When B4 zinc oxide (uniaxial strain ε = +2% along [0001]) is calculated with PBE0@PBE, the calculated Eg is 3.11 eV. In experiments on unstrained ZnO (P63mc), the band gap is 3.28 eV (powder, 300 K, photoluminescence).

We ran DFT (PBE) on Sc2GaAlO6 (Cm) and found that its calculated Eg is 2.93 eV.

When cesium thallium trichloride (Fm-3m) (-3% (001) biaxial strain) is calculated with PBE0@PBE, the calculated Eg is 1.93 eV. As measured, unstrained CsTlCl3 (double perovskite) has a band gap of 2.5 eV (indirect).

When Mo2SeTe3 (P-6m2) is calculated with PBE0@PBE, the calculated Eg is 1.40 eV.

We ran DFT-LDA on SnMgP2C2 (Pmm2) (remark: doubtful: it relaxed to a cell whose proportions differ from the given one's by over 8%) and found that its calculated Eg is 0.00 eV.

We ran DFT (PBEsol) on TlGaTi2S6 (Pmm2) (-1.5% uniaxial strain along [100]) and found that its calculated Eg is 0.29 eV.

When lanthanum tantalate (P-4m2) is calculated with HSE06@PBE, the calculated Eg is 3.91 eV.

When Ga2InN3 (Cm) (uniaxial strain ε = -3% along [010]) is calculated with HSE06@PBE, the calculated Eg is 1.66 eV.